ScSb3Se4Te2 [#8], -3% [010] uniaxial strain, lateral dimensions fixed by revPBE0 -> calculated band gap 1.4 eV
Na2I3Br [#12] by DD-RSH-CAM -> calculated band gap 3.4 eV
CuNCO [P21/m] by TPSS -> calculated band gap 2.9 eV
NiRh4 [#166] by HSE06 -> calculated band gap 0.0 eV
KFeO3 [Pm-3m], spins 120° spiral by HSE06 -> calculated band gap 0.0 eV
ZnGaAsS [R3m], +1.6% biaxial strain in the (0001) plane by r²SCANh -> calculated band gap 1.9 eV
Ga4InN5 [#8], at a pressure of 6 GPa by HSE06 -> calculated band gap 2.4 eV; vs lab value: Ga4InN5 (alloy, P63mc): band gap = 2.66 eV (film, 45 nm, band-edge photoluminescence peak)
Cd2PbRb2Se4 [#12], at a pressure of 6 GPa by M05 -> calculated band gap 2.9 eV
chalcopyrite cadmium silicon phosphide, uniaxially strained by -2.4% along [110] by r²SCAN0+SOC -> calculated band gap 2.9 eV; vs lab value: unstrained CdSiP2 (chalcopyrite, I-42d): band gap = 2.15 eV
Zn3Mg5 [#65], lattice parameters set to Mg5Au3 values by LDA -> calculated band gap 0.0 eV
SeOH2 [#29], at a pressure of 6 GPa by RS-DDH -> calculated band gap 3.2 eV
MoNb2ZrC4 [#166] by PBEsol+DMFT -> calculated band gap 0.0 eV
Al3Co3NbTa [#99], +2% equibiaxial strain in (001) by LDA -> calculated band gap 0.0 eV
MoHfN2 [#123], lattice parameters set to TiMoN2 values by PBEsol -> calculated band gap 0.0 eV
Cu3Sr2O5 [#71], under +2.25% shear between [010] and [001] by PBEsol -> calculated band gap 0.0 eV
Pb3S2Se [P63/mmc] by DD-r²SCANH -> calculated band gap 2.0 eV